{"compound": "Co4FeCr3", "space_group": "P2/m", "method": "PBEsol", "formation energy [eV per atom]": -0.02}
{"compound": "Zn2PdY3", "space_group": "P4/mmm", "method": "PET-OMat-S (machine-learned potential)", "formation energy [eV per atom]": -0.56}
{"compound": "Pb5C3Ge2", "space_group": "P3m1", "method": "WC", "remark": "doubtful: it includes the strain energy of another functional's geometry", "formation energy [eV per atom]": 1.12}
{"compound": "CoC4N2H4I2", "space_group": "Cmmm", "method": "rVV10", "formation energy [eV per atom]": -0.16}
{"compound": "ZnNi2AgSc4", "space_group": "R-3m", "method": "r2SCAN-L", "remark": "doubtful: it includes the strain energy of another functional's geometry", "formation energy [eV per atom]": -0.35}
{"compound": "NbTe2 (niobium(IV) telluride)", "space_group": "P6_3/mmc", "method": "LDA", "remark": "doubtful: it includes the strain energy of another functional's geometry", "formation energy [eV per atom]": -0.45}
{"compound": "PdAuCu2In8", "space_group": "I4/mmm", "method": "AM05", "remark": "doubtful: it includes the strain energy of another functional's geometry", "formation energy [eV per atom]": -0.12}
{"compound": "RuZrSb", "space_group": "P31m", "method": "PET-OMat-S (machine-learned potential)", "formation energy [eV per atom]": -0.54}
{"compound": "Si5C", "space_group": "Fmmm", "method": "PET-OMAD-S (machine-learned potential)", "formation energy [eV per atom]": 0.44}
{"compound": "AuPd2Ca4", "space_group": "R-3m", "method": "PET-OMAD-S (machine-learned potential)", "formation energy [eV per atom]": -0.58}
{"compound": "Ni3GeTe2", "space_group": "P63/mmc", "method": "rev-vdW-DF2", "formation energy [eV per atom]": -0.26}
{"compound": "InAg", "space_group": "P4mm", "system": "initialized in the P4mm phase", "method": "r2SCAN", "formation energy [eV per atom]": 0.02}
{"compound": "MAX-phase chromium aluminium carbide", "method": "HSE06", "formation energy [eV per atom]": 0.31}
{"compound": "SnSb4Te7", "space_group": "P-3m1", "experiment": "formation enthalpy = -202.4 kJ/mol (powder, 298 K, EMF of concentration cells)", "method": "vdW-DF2", "formation energy [eV per atom]": -0.14}
{"compound": "Al3Cu5Pt4", "space_group": "P3m1", "method": "HSE06", "formation energy [eV per atom]": -0.57}
{"compound": "ZnMg4SeTe4", "space_group": "Cm", "method": "MS-PBEl", "remark": "doubtful: it includes the strain energy of another functional's geometry", "formation energy [eV per atom]": -0.88}